At the HSE06@PBE level, BaAl2HfO6 [R32] shows a theoretical bandgap of 4.94 eV. When CdF2 (Fm-3m) is measured, the band gap is 8.0 eV (approximate). At the TPSS level, CdF2 [Pnnm] shows a theoretical bandgap of 3.14 eV. At the GGA-PBEsol level, W3CP2 [R32] (on the lattice of Ta3CP2) shows a theoretical bandgap of 0.00 eV. At the GFN1-xTB (tight binding) level, Ga4NP3 [R3m] shows a Voigt–Reuss–Hill shear modulus of 36.84 GPa, a VRH Young's modulus of 94.37 GPa, an elastic stiffness coefficient c11 of 126.1 GPa, an elastic stiffness coefficient c12 of 52.22 GPa, an elastic stiffness coefficient c13 of 37.13 GPa and an elastic stiffness coefficient c33 of 140.5 GPa. According to MACE-MPA-0 (machine-learned potential), Ga2AlN2Sb [P3m1] has a lowest optical phonon frequency at Γ (imaginary shown as negative) of 43.85 cm-1. According to HSE, HfZr3O8 [Cmmm] has a theoretical bandgap of 5.02 eV. According to DFT-LDA, CaNi2 [Fd-3m] (on the lattice of CaPd2) has a mean density of states in a window of roughly ±0.2 eV centred on EF of 1.108 states/eV per atom, a spin polarization ratio near the Fermi energy of -12.09 % and a maximum atom-resolved spin moment of 0.130 Bohr magnetons. At the r²SCAN level, SnGeSiS6 [Cc] shows an atomic volume of 24.6 A^3/atom. According to BLYP, LaPd3N2I2 [Cc] has an E_form of -0.32 eV/atom. Experiment gives CuInSSe (I-42d) a band gap of 1.25 eV (powder, diffuse reflectance). According to WC, CuInSSe [Pmm2] (remark: doubtful: the gap is so narrow that the bands may be crossed or inverted) has a theoretical Eg^dir of 0.026 eV. According to r²SCAN, Ga3NPAs [P3m1] has an E_form of -0.27 eV/atom. According to GGA-PBEsol, Ge2Bi2Te5 [Cm] (-0.8% biaxial strain in the (001) plane) has an atomic volume of 31.0 A^3/atom. According to MACE-MPA-0 (machine-learned potential), MnCoPt [P3m1] (remark: doubtful) has a lowest optical phonon frequency at Γ (imaginary shown as negative) of 23.14 cm-1. At the GLLB-SC level, BaPb2As2O8 [P1] (+2% biaxial strain in the (010) plane) shows an electron effective mass of 0.57 m_0. According to PBE+D3(BJ), Bi4SSeTe4 [C2/m] (at 4 GPa) has an a of 19.18 Å, a length of lattice vector b of 4.174 Å, a c lattice constant of 7.226 Å, a mass density of 8.435 g/cm3 and a mean NN distance of 2.975 Å. At the GGA-PBE level, HfSi3C2Ge2 [P3m1] (at 12 GPa) shows an atomic volume of 14.0 A^3/atom. Measurements on K2PdBr4 (P4/mmm) find a formation enthalpy of -1.389 eV/atom (298.15 K, National Bureau of Standards selected thermochemical value). At the GGA-PBEsol level, K2PdBr4 [P4/mmm] shows an E_form of -1.29 eV/atom. When SnO2 (P42/mnm) is measured, the highest zone-centre phonon is 779.5 cm⁻¹ (rutile, powder, 80 K, Raman spectroscopy). According to DFT-LDA, tetragonal rutile SnO2 (remark: without LO-TO splitting) has a highest Γ-point phonon frequency of 745 cm-1. According to MACE-MPA-0 (machine-learned potential), HgMnTe2 [P-4m2] (-0.75% biaxial strain in the (001) plane) has an atomic volume of 34.6 A^3/atom. At the PET-MAD-S 1.6 (machine-learned potential) level, Ga5Al3N8 [P3m1] (-1% uniaxial strain along [1-100]) shows an E_strained − E_unstrained of 1.001 meV per atom and a stress along the uniaxial loading direction (positive for tension) of -2.993 GPa. According to SevenNet-0 (machine-learned potential), Na2TaNbO6 [P4/mmm] has an E_form of -2.55 eV/atom. At the r²SCAN level, BaCo2SbAsO8 [R3] shows a magnetization M of 0.46 Bohr magnetons per atom. At the GGA-PBEsol level, TiNbC2 [R-3m] shows a mean density of states in a window of roughly ±0.2 eV centred on EF of 0.316 states/eV per atom, an average Fermi velocity of 6.152 10⁵ m/s, a directionally averaged bare plasma frequency of 5.743 eV, a ħω_p,ab of 5.702 eV, an unscreened plasma frequency along c of 5.824 eV and a ρ × λ (directional average) of 9.984 10⁻¹⁶ Ω m². At the MACE-MPA-0 (machine-learned potential) level, Mn2Co3Ni3 [P-4m2] shows an atomic volume of 11.4 A^3/atom.